crystal & symmetry & experiment & method & volume [Å³ per atom] \\
\hline
BeLi2Se4Si & I-4 & - & r2SCAN & 21.1 \\
CoLa3 & Cmcm & - & r2SCAN & 30.6 \\
zinc manganese oxide & Cm & ZnMn2O4 (I41/amd): volume = 10.80 Å³/atom (diffraction) & r²SCAN+U & 10.8 \\
Pd8Pt2Rh & C2/m & - & r2SCAN & 14.9 \\
Ba2CaAlGe2 & Ibam & - & r2SCAN & 30.4 \\
BrH6N2Rb & C2/c & - & r²SCAN+rVV10 & 13.2 \\
Cs2F7Re & C2/c & - & r2SCAN & 18.5 \\
Y5Mn2C7 & Cmmm & - & r2SCAN & 14.2 \\
YAu2Ga2 & P4/nmm & - & r2SCAN & 19.6 \\
Ag2Cr2NiSe6 & C2/m & - & r2SCAN & 20.5 \\
AuGa2Pd7 & I4/mmm & - & r2SCAN & 16.0 \\
AlBaGaH2 & P3m1 & - & r2SCAN & 18.0 \\
BaCl8Na2Np & P2/m & - & r²SCAN+rVV10 & 29.7 \\
CaMnOSe & Cmc21 & - & r2SCAN & 19.5 \\
N3S3Sc4Ti2 & C2/c & - & r2SCAN & 13.5 \\
RuV & Pmma & RuV (Pm-3m): volume = 13.37 Å³/atom (diffraction) & r2SCAN & 13.4 \\
Ca2Sn9Sr & P4/mmm & - & r2SCAN & 27.2 \\
Na2O4RbSb & I-42m & - & r2SCAN & 16.9 \\
AcO6Ra2Sb & R-3 & - & r2SCAN & 17.3 \\
CaZn2As2 & P-3m1 & volume = 21.03 Å³/atom (diffraction) & r2SCAN & 20.8 \\
Ni2Rh & Immm & - & r2SCAN & 11.8 \\
NiPdW & Cmcm & - & r2SCAN & 13.5 \\
CInScTi2 & P4/mmm & - & r2SCAN & 16.3 \\
Cl4K6O & R-3c & - & r²SCAN+rVV10 & 27.9 \\